First-principles data

DFT (PBEsol) gives RhCd₂ (P4/mmm, no. 123) an elastic Debye temperature of 278.1 K.

DFT (PBEsol) gives thortveitite-type magnesium pyroarsenate (-0.8% [100] uniaxial strain) a volume of 11.8 Å³ per atom. Experiment gives unstrained Mg2As2O7 (C2/m) a volume of 11.77 Å³/atom (diffraction).

DFT (PBE) predicts that HfNi2Si2 (I4/mmm) has a lattice constant a of 3.753 Å, a lattice constant c of 9.688 Å, a density of 8.570 g/cm³, a mean distance to the nearest neighbour of 2.391 Å, a shortest distance from Ni to its first shell of neighbours of 2.266 Å and a longest distance from Ni to its first shell of neighbours of 2.266 Å.

PET-MAD-S 1.6 (machine-learned potential) gives PbHgS₂ (R3̄m, no. 166) a lowest optical phonon at the zone centre (negative if imaginary) of 50.77 cm⁻¹.

DFT (PBE) gives pyrochlore yttrium hafnate (-1% [001] uniaxial strain) a volume of 13.2 Å³ per atom.

LDA (VWN) gives NbMoN₂Br₂ (P6̄m2, no. 187) a density of states within about 0.2 eV of the Fermi level of 0.879 states/eV per atom.

DFT (PBEsol) predicts that α-quartz germania (P3₂21, no. 154) ((0001) biaxial strain, ε_∥ = +3%, ε_⊥ = 0) has an electron effective mass of 0.42 electron masses.

DFT (PBE) predicts that Cd2SSe (P4/mmm) (at 8 GPa) has a volume of 20.2 Å³ per atom.